First-principles data

Ti₉Ga₄B₁₂ in P-6m2 was studied in r2SCAN, where its magnetic moment equals 0.00 μB per atom. Within r2SCAN, Y₂Bi₁₂PtRuO₂₄ in P1 is found to have a density of 8.15 g/cm³, an energy above competing phases of 111 meV/atom and a cohesive energy of 4.36 eV/atom. Rh₅Cd₂SiB₂ in Pmc2₁ was studied in r2SCAN, where its formation energy equals -0.41 eV per atom. Within r2SCAN+rVV10, FeB-type LaSi is found to have a volume of 25.6 Å³ per atom. When LaSi (Pnma) is measured, the volume is 25.16 Å³/atom (diffraction).